Q: What does r2SCAN give for HgZnS2 (R3m, rhombohedral) (remark: without LO-TO splitting)?
A: The highest-frequency Γ mode without LO–TO splitting is 335 1/cm.

Q: What does PBEsol give for TiSi3C4 (P3m1)?
A: The hole effective mass (harmonic mean over directions) is 0.723 mₑ, the polycrystalline shear modulus in the Voigt-Reuss-Hill approximation is 89.35 GPa, the Hill Young's modulus EH is 234.0 GPa, the elastic tensor component C11 is 415.5 GPa and the elastic tensor component C12 is 111.3 GPa.

Task: estimate the optB88-vdW result for SrPb2SnTe4 (P4/mmm, tetragonal).
Answer: computed bandgap energy 0.77 eV

Task: estimate the PET-OMat-S+D3(BJ) (machine-learned potential) result for KAlSi (P63/mmc, hexagonal).
Answer: polycrystalline shear modulus in the Voigt-Reuss-Hill approximation 24.26 GPa, Hill Young's modulus EH 58.47 GPa, elastic tensor component C11 115.4 GPa, elastic tensor component C12 38.81 GPa, elastic tensor component C13 1.85 GPa and elastic tensor component C33 38.89 GPa

Task: estimate the SG4 result for half-Heusler ZrNiGe (F-43m, cubic).
Answer: me* 0.63 mₑ

Task: estimate the LDA result for BaCdPt2O6 (Amm2, orthorhombic) (remark: doubtful).
Answer: ε∞ (isotropic average) 9.798 and n∞ (orientational average) 3.130

Task: estimate the LDA result for Ba2CoGa (R3m) (+1% uniaxial strain along [11-20]).
Answer: density of electronic states g(E) within roughly 0.2 eV on either side of the Fermi level 1.098 states/eV per atom, energy difference ΔE with respect to the unstrained lattice 0.007 meV/atom and tension-positive uniaxial stress 0.041 GPa

Task: estimate the PET-OMat-S (machine-learned potential) result for Hf3ZrTi2N6 (P4/mmm, tetragonal).
Answer: volume per atom 11.2 Å³ per atom

Task: estimate the HSE06 result for Li4Sr3Sn2N6 (C2/m, monoclinic).
Answer: formation energy from the elements -0.41 eV per atom

Task: estimate the PBEsol result for LaInSe3 (Pnma, orthorhombic).
Answer: hole effective mass (harmonic mean over directions) 0.347 mₑ, polycrystalline shear modulus in the Voigt-Reuss-Hill approximation 20.76 GPa, Hill Young's modulus EH 55.53 GPa, Poisson's ratio (Voigt–Reuss–Hill average) 0.338 and speed of sound (longitudinal, polycrystalline) 3.663 km/s

Q: What does LDA give for PdP2 (C2/c, monoclinic)?
A: The computed lowest direct band-gap energy E_dir is 0.632 eV.

Task: estimate the PBEsol result for CaY2P (R-3m, rhombohedral).
Answer: lowest zone-center optical phonon frequency (negative if imaginary) 55.22 1/cm, basal-plane resistivity due to electron-phonon scattering at room temperature 49.35 μΩ·cm, phonon-limited resistivity along the c axis at room temperature 93.58 μΩ·cm, λep 0.272 and electron mean free path λ (300 K) 4.421 nm

Task: estimate the PBEsol result for Sr2Zr3O8 (C2/m, monoclinic).
Answer: bulk modulus 114 GPa

Q: What does optPBE-vdW give for K2Li4PSb (Pmm2)?
A: The bulk modulus is 20 GPa.

Q: What does PBEsol give for NiPt3Cu8 (P-3m1, trigonal)?
A: The formation energy from the elements is -0.08 eV per atom.

As measured, SrAl2O4 (P21) has a refractive index of 1.649 (at 589 nm, least principal value).
Task: estimate the r2SCAN+D3(BJ) result for SrAl2O4 (C2, monoclinic).
Answer: ε∞ (isotropic average) 2.752 and n∞ (orientational average) 1.659

Task: estimate the LDA result for Ag2In (C2/m, monoclinic) (using the Mg2In cell parameters) (remark: doubtful).
Answer: avg. Fermi velocity vF 11.12 10⁵ m/s

Task: estimate the HSE06 result for BaRh2GeAs (I4mm, tetragonal).
Answer: elastic tensor component C33 88.83 GPa, elastic tensor component C44 36.95 GPa, Poisson's ratio (Voigt–Reuss–Hill average) 0.255, speed of sound (longitudinal, polycrystalline) 4.259 km/s, vt (polycrystal) 2.444 km/s and elastic-constant Debye temperature TD 291.3 K

Q: What does HSE06 give for RbGaH4 (F-43m, cubic)?
A: The computed bandgap energy is 5.92 eV.

Q: What does r2SCAN give for TiV2Mo (Fm-3m, cubic) (using the TiNb2Mo cell parameters) (remark: doubtful)?
A: The density of electronic states g(E) within roughly 0.2 eV on either side of the Fermi level is 0.718 states/eV per atom, the avg. Fermi velocity vF is 3.717 10⁵ m/s, the electron spin polarization in an energy window around EF is -35.18 % and the largest atomic spin magnetic moment is 1.835 μ_B.

Measurements on unstrained RuAl2 (Fddd) find a band gap of 0.3 eV (polycrystal, 95% dense, Arrhenius fit of resistivity above 500 K).
Task: estimate the rSCAN result for RuAl2 (I4/mmm, tetragonal) (ε = +2.25% along [001], all other strain components zero).
Answer: computed bandgap energy 0.00 eV

Task: estimate the PBEsol+D3(BJ)-ATM result for MgTe (F-43m) (-1% uniaxial strain along [001]).
Answer: energy difference ΔE with respect to the unstrained lattice 0.174 meV/atom and tension-positive uniaxial stress -0.169 GPa

Task: estimate the PBEsol result for 27R-SiC (biaxially strained by -1.6% in the (0001) plane).
Answer: energy difference ΔE with respect to the unstrained lattice 10.23 meV/atom and mean in-plane stress (negative in compression) -10.21 GPa

Q: What does PET-OMat-S+D3(BJ) (machine-learned potential) give for orthorhombic Sb2Se3 (Pnma) (-1% biaxial strain in the (100) plane)?
A: The energy difference ΔE with respect to the unstrained lattice is 1.212 meV/atom and the mean in-plane stress (negative in compression) is -0.762 GPa.